[PET-OMat-S (machine-learned potential)] PtPd3S4 (space group Fmmm): volume = 19.2 Å³ per atom
[rigid-ion Morse (force field)] SnZn2SiO6 (space group R3): volume = 10.1 Å³ per atom
[PBE] Sn3SiGe2O12 (space group P2): volume = 16.2 Å³ per atom
[PBE] TaNbCo6 (space group Amm2): volume = 12.0 Å³ per atom
[PBE] PbK2PCl (space group Cmmm): volume = 34.5 Å³ per atom
[MACE-MPA-0+D3(BJ) (machine-learned potential)] NaGeNO (space group Pca21): volume = 13.0 Å³ per atom
[r2SCAN] Pb2Sn2P2BrCl (space group P2/m): volume = 27.8 Å³ per atom
[rev-vdW-DF2] PtPdSe2S2 (space group Pc): volume = 21.0 Å³ per atom
[PBE] zinc-blende Si0.5Ge0.5 (space group F-43m): volume = 21.9 Å³ per atom
[PET-OMat-S (machine-learned potential)] trimagnesium diantimonide (space group Pn-3m): volume = 29.8 Å³ per atom; vs experiment: Mg3Sb2 (P-3m1): volume = 26.18 Å³/atom (diffraction)
[PBEsol] ordered AlAs0.2P0.8 (space group Cm): volume = 21.0 Å³ per atom
[LDA] In3AlN2P2 (space group R3m): volume = 18.2 Å³ per atom
[PBEsol] MoSiC2 (space group P63mc): volume = 11.5 Å³ per atom
[MACE-MPA-0 (machine-learned potential)] ordered GaSb0.75As0.25 (space group P-43m): volume = 28.3 Å³ per atom
[PBEsol] ordered Ta0.25Nb0.75C (space group R-3m): volume = 11.0 Å³ per atom
[AM05] Nb3CN2 (space group P6322): volume = 10.7 Å³ per atom